1. C15 Fe2Lu [No. 227]: r2SCAN+D4 spin contribution to the Lu magnetic moment 0.46 μB, spin contribution to the Fe magnetic moment 2.49 μB; vs expt.: ordered moment = 1.69 μB (polycrystal, for Fe, 4.2 K, 57Fe spin-echo NMR)